Simulation summary

1. Pt<sub>2</sub>CuGa<sub>2</sub> [P-3m1]: HISS calculated band gap E<sub>g</sub> 0.0 eV
2. ordered Mg<sub>0.5</sub>Zn<sub>0.5</sub>S [R3m], biaxially strained by -4.5% in the (0001) plane: DSH calculated band gap E<sub>g</sub> 4.4 eV
3. Cu<sub>2</sub>CrAlO<sub>4</sub> [C2/m]: hybrid DFT (HSE06) calculated band gap E<sub>g</sub> 3.5 eV; vs experimental value: Cu2CrAlO4 (alloy, R-3m): smallest direct gap = 3.17 eV (film, transmittance)
4. YTiNbIr<sub>2</sub> [I-4m2]: HSE12 calculated band gap E<sub>g</sub> 0.0 eV
5. Ba3As2 [P-3m1]: DFT (PBEsol) (remark: doubtful: the gap is so narrow that the bands may be crossed or inverted) calculated band gap E<sub>g</sub> 0.1 eV
6. Ti2Ag2Cu2InAl [P-4m2]: LDA (VWN) calculated band gap E<sub>g</sub> 0.0 eV
7. CdLa2VO6 [R-3], on the lattice of MgLa2VO6: hybrid DFT (HSE06) calculated band gap E<sub>g</sub> 2.7 eV
8. BeZn<sub>2</sub>STe<sub>2</sub> [P6<sub>3</sub>mc], biaxially strained by -1.5% in the (11-20) plane: TASK calculated band gap E<sub>g</sub> 1.7 eV
9. TaIrGe [F-43m], biaxially strained by +2% in the (110) plane: SCAN+rVV10 calculated band gap E<sub>g</sub> 1.0 eV; vs experimental value: unstrained TaIrGe (cubic half-Heusler (LiAlSi-type), F-43m): band gap = 1.64 eV (ceramic, 300 K, UV-vis diffuse reflectance)
10. orthorhombic barium disilicide: PBEsol0 calculated band gap E<sub>g</sub> 2.0 eV; vs experimental value: band gap = 1.3 eV (orthorhombic BaSi2 type, 300 K, indirect)
11. YGa<sub>2</sub>AlN<sub>4</sub> [I-4]: hybrid DFT (HSE06) calculated band gap E<sub>g</sub> 3.3 eV
12. GaAl<sub>3</sub>AsBi<sub>3</sub> [P3m1], lattice fixed to that of GaAl<sub>3</sub>AsSb<sub>3</sub>: DFT (r2SCAN) calculated band gap E<sub>g</sub> 0.0 eV
13. Lu3Zr2N4 [P-3m1], on the lattice of Y3Zr2N4: DFT-LDA calculated band gap E<sub>g</sub> 0.0 eV
14. YPdGa<sub>2</sub> [R-3m]: hybrid DFT (HSE06) calculated band gap E<sub>g</sub> 0.0 eV
15. KYS<sub>2</sub> [R-3m]: PBE0-1/3 calculated band gap E<sub>g</sub> 4.6 eV; vs experimental value: KYS2 (R-3m): optical gap = 4.01 eV (at room temperature, from photoluminescence excitation spectra, on an Eu-doped single crystal)
16. CoNiF<sub>2</sub>Br<sub>2</sub> [Pm]: hybrid DFT (HSE06) calculated band gap E<sub>g</sub> 3.4 eV
17. ordered Zn<sub>2</sub>Ta<sub>0.5</sub>Nb<sub>0.5</sub>N<sub>3</sub> [C2]: DFT (PBEsol) calculated band gap E<sub>g</sub> 1.6 eV
18. CaNi2P4 [I4/mmm]: DFT (r2SCAN) calculated band gap E<sub>g</sub> 0.0 eV
19. double perovskite LiLa<sub>2</sub>RuO<sub>6</sub>: HISS (remark: not the ground state) calculated band gap E<sub>g</sub> 3.2 eV
20. HfInS [P4/nmm]: r2SCAN+rVV10 calculated band gap E<sub>g</sub> 0.0 eV
21. BeAl2Te3Se [P1], -3% uniaxial strain along [100]: MGGAC calculated band gap E<sub>g</sub> 2.5 eV
22. RbNa2AgSO [Pmn21]: PBE0+SOC calculated band gap E<sub>g</sub> 3.5 eV
23. cadmium gallium selenide (CdGa<sub>2</sub>Se<sub>4</sub>) [P-42m]: hybrid DFT (HSE06) calculated band gap E<sub>g</sub> 2.0 eV; vs experimental value: CdGa2Se4 (defect chalcopyrite, I-4): band gap = 2.43 eV (298 K)
24. GaAlNAs [P-4m2], lattice fixed to that of GaAlNP: hybrid DFT (HSE06) calculated band gap E<sub>g</sub> 0.0 eV
25. Cu3Al5 [P2/m]: HSE12s+SOC calculated band gap E<sub>g</sub> 0.0 eV
26. VGaF6 [R-3]: TM calculated band gap E<sub>g</sub> 1.1 eV
27. ZrTi<sub>2</sub>O [Cmmm]: hybrid DFT (HSE06) calculated band gap E<sub>g</sub> 0.0 eV
28. ordered In<sub>0.2</sub>Ga<sub>0.6</sub>Al<sub>0.2</sub>As<sub>0.4</sub>Sb<sub>0.6</sub> [Cm], under 3 GPa pressure: CAM-B3LYP (remark: doubtful: the k-points may have missed a band edge, or a crossing of bands) calculated band gap E<sub>g</sub> 3.8 eV
29. Si<sub>4</sub>C<sub>3</sub>Ge [I-42m], under 5 GPa pressure: hybrid DFT (HSE06) calculated band gap E<sub>g</sub> 0.7 eV
30. Sr<sub>3</sub>Ca<sub>3</sub>SnS<sub>8</sub> [R-3m], under uniaxial strain of +3% in the [11-20] direction: hybrid DFT (HSE06) calculated band gap E<sub>g</sub> 2.0 eV
31. molybdenum phosphide (MoP) [P-6m2]: HSE03 calculated band gap E<sub>g</sub> 0.0 eV; vs experimental value: band gap = 0 eV (a metal, no gap)
32. ScYO<sub>2</sub> [R-3m], lattice fixed to that of LaYO<sub>2</sub>: PBEsol+U+SOC calculated band gap E<sub>g</sub> 0.0 eV